Hg3Cd3Se2STe3 (Cm)
functional: r2SCAN+D4
ΔE_f: -0.4 eV per atom

Ti3TaSi3Ge (Pmm2), gallium on the germanium site, 1 in every 4 substituted
functional: GGA-PBE
DOS near E_F (about ±0.4 eV): 0.604 states/eV per atom

L12 tantalum trialuminide, gold on the aluminum site, 1 in every 24 substituted
functional: MACE-MPA-0 (machine-learned potential)
substitutional energy: -1.2 eV

MgNi2O3 (P-3m1), (10-10) surface, 7.7 Å film
functional: GGA-PBEsol
remark: doubtful
surface energy γ: 1.6 J m-2

CuTe (copper(II) telluride) (Fm-3m), (110) surface, 7.6 Å slab
functional: GGA-PBE
DOS near E_F (about ±0.2 eV): 0.629 states/eV per atom

MoWTe4 (C2/m), nanosheet, 1L
functional: rev-vdW-DF2
ΔE_f: -0.1 eV per atom

β-PbO (Pbcm)
functional: PBE+D3(BJ)
a: 5.882 Å
b: 5.544 Å
lattice parameter c: 4.791 Å
crystallographic density D_x: 9.491 g cm⁻³
⟨d_NN⟩: 2.259 Å
average layer spacing d_avg: 5.882 Å
experimental value: a = 5.876, b = 5.476, c = 4.743 Å (diffraction, on the paper's own axes), density = 9.64 g/cm³ (yellow, orthorhombic (massicot), 303 K, X-ray)

rhombohedral AgBiSe2 (R-3m)
functional: PET-OMat-S (machine-learned potential)
average volume per atom: 25 Å^3/atom
experimental value: volume = 24.77 Å³/atom (diffraction)